| crystal | space group | case | functional | remark | computed VBM–CBM gap [eV] | measured |
|---|---|---|---|---|---|---|
| alpha-GaTe | - | geometry: r2SCAN-rVV10 | PBE0 | - | 2.30 | band gap 1.66 eV (layered, 300 K) |
| spinel CoCr2O4 | #227 | - | HSE06+D3 | D3 may have made this false | 3.89 | band gap 2.5 eV (single crystal, 10 K, optical conductivity onset from reflectivity) |
| TbScO3 | Pnma | on the r2SCAN structure | LC-ωPBE | 4f levels left out | 11.94 | TbScO3 (Pnma): band gap 5.61 eV (film, ellipsometry) |
| Pb3(B3O7)(NO3) | #62 | - | GGA-PBEsol | - | 3.01 | - |
| olivine-type Cd2GeO4 | #62 | geometry: r2SCAN | LC-ωPBE | - | 8.20 | optical gap 3.15 eV (taken as an indirect transition, at an unstated temperature, from photoelectrolysis spectra) |
| SrSeO4 | #14 | geometry: r2SCAN | r2SCAN's gap plus its shift to 300 K, by r2SCAN's harmonic phonons, and in part a learned potential's expansion of a structure that it relaxed and DFT didn't | - | 3.59 | - |
| cotunnite (PbCl2) | Pnma | - | HSE06+D3 | - | 4.81 | band gap 4.86 eV (probably a direct gap, at an unstated temperature, from optical spectra, on microcrystals embedded in NaCl) |
| NH6AsO4 | I-42d | - | PBE0 | - | 7.08 | - |
| rock-salt LiBr | - | geometry: r2SCAN | DD-r2SCANH with spin-orbit coupling | - | 7.63 | optical gap 7.2 eV (lowest absorption peak) |
| spinel CdCr2S4 | Fd-3m | on the r2SCAN structure | G0W0 from r2SCAN+U with spin-orbit coupling | - | 2.33 | optical gap 1.6 eV (spinel, 300 K, approximate) |
| AlAs | - | - | r2SCAN0 | - | 2.94 | band gap 2.2 eV (0 K) |
| monoclinic K3YF6 | - | - | HSE06+D3 | - | 8.84 | - |
| monoclinic Cu2GeS3 | - | geometry: r2SCAN | DD-r2SCANH with spin-orbit coupling | - | 0.95 | band gap 1.59 eV (exciton photoluminescence) |
| perovskite RbMnF3 | Pm-3m | - | RPBE | - | 3.18 | - |
| 1T-SnSe2 | P-3m1 | - | PBE0 | - | 2.10 | band gap 1.2 eV (300 K, optical absorption) |
| NiSO4·H2O | #15 | - | r2SCAN0 | - | 7.62 | - |